According to PBE+D3, silver arsenide (Ag5As) in R32 (+1.6% equibiaxial strain in (0001)) (remark: doubtful: it includes the strain energy of another functional's geometry) has an E(ε) − E(0) of 1.371 meV/atom.

According to LDA, MoVP2Br2 in P-6m2 has a formation enthalpy of -0.1 eV per atom.

According to HSE06@PBE, magnesium zinc sulfide (MgZn2S3) in P3m1 (under 2 GPa) has a calculated minimum direct band gap of 3.473 eV.

At the LDA level, lithium molybdenum oxide (LiMo2O4) in Fd-3m (remark: doubtful: it includes the strain energy of another functional's geometry) shows a formation enthalpy of -2.1 eV per atom.

According to LDA, a free-standing 2D crystal of tantalum sulfide (TaS2) (strained +3% along both in-plane axes) (remark: without LO-TO splitting) has a highest phonon wavenumber at q = 0 (without LO–TO splitting) of 363 1/cm.

According to optB88-vdW, indium gold telluride (InAuTe) in P63/mmc has a formation enthalpy of -0.1 eV per atom.

At the PBEsol level, YbMn2Sb2 in P-3m1 (-1% biaxial strain in the (0001) plane) shows an εzz (z normal to the (0001) plane) of 0.916 %.

According to PBE, WNbO4 in Pmmm (remark: doubtful: the average over energy may be far from the value at the Fermi level itself, and can even change the other way) has a D(E) averaged from about 0.4 eV below to about 0.4 eV above EF of 0.453 states/eV per atom.

At the revPBE level, SrFI in P63/mmc shows a harmonic mean of the directional hole effective masses of 0.818 mₑ, a shear modulus (VRH average) of 18.10 GPa, a Young's modulus (Voigt–Reuss–Hill average) of 45.88 GPa, an elastic stiffness constant C11 of 70.58 GPa and an elastic stiffness constant C12 of 32.05 GPa.

At the PBE level, MnSnSe3 in R3 (spins alternating (0001) planes) shows an atomic volume of 25 Å^3/atom.

According to MACE-MPA-0 (machine-learned potential), AgCu4NiSn2 intermetallic in Pm (+1.6% equibiaxial strain in (010)) has an E(ε) − E(0) of 2.978 meV/atom and an average in-plane stress (tensile positive) of 1.894 GPa.

According to PBEsol, CaCdAsCl in P-6m2 has a calculated band-gap energy of 0.0 eV.

According to vdW-DF2, ZrTiVN in P-6m2 (-1% biaxial strain in the (0001) plane) has a D(E) averaged from about 0.2 eV below to about 0.2 eV above EF of 1.170 states/eV per atom, an E(ε) − E(0) of 3.432 meV/atom and an average in-plane stress (tensile positive) of -3.200 GPa.

At the PBE+D3(BJ) level, InGaSSe in P-6m2 (-1% uniaxial strain along [0001]) shows an atomic volume of 25 Å^3/atom.

According to PBE, WVO4 in P21/c (+0.8% biaxial strain in the (010) plane) has a magnetization M of 0.4 μ_B/atom.

According to MACE-MPA-0 (machine-learned potential), LaTlSSe in R3m has an atomic volume of 31 Å^3/atom.

According to PBEsol, cubic perovskite PbHfO3 (Pmmm initial structure) has an atomic volume of 14 Å^3/atom. As measured, PbHfO3 (Pbam) has a volume of 14.10 Å³/atom (100 K, diffraction).

At the PBEsol level, hafnium tantalum nickel silicide (Hf2TaNi2Si3) in Cm (-2.4% equibiaxial strain in (001)) (remark: doubtful) shows an E(ε) − E(0) of 19.52 meV/atom.

According to PBEsol, PtGe4Se3Te2 in R3m has a formation enthalpy of -0.1 eV per atom.

At the PET-OMat-S (machine-learned potential) level, clinoenstatite (MgSiO3) (uniaxially strained by +1.2% along [100]) shows an atomic volume of 11 Å^3/atom. Experimentally, unstrained MgSiO3 (P21/c) has a volume of 10.46 Å³/atom (diffraction).

At the PBEsol level, Al4PAs2Sb in Pm (+2.4% uniaxial strain along [001]) shows a distance from As to its farthest first-shell neighbor of 2.515 Å and an average strain perpendicular to the loading direction of -0.650 %.

According to LDA, Ge2Si3C3Sn2 in R3m (+2% equibiaxial strain in (0001)) (remark: doubtful: the k-mesh, or the interpolation on it, may be too coarse) has a D(E) averaged from about 0.2 eV below to about 0.2 eV above EF of 0.074 states/eV per atom.

According to PBE, CuAl2CGe in P3m1 (remark: doubtful) has an atomic volume of 15 Å^3/atom.

According to r2SCAN, Heusler LuCu2In (under 15 GPa) (remark: without LO-TO splitting) has a highest phonon wavenumber at q = 0 (without LO–TO splitting) of 200 1/cm.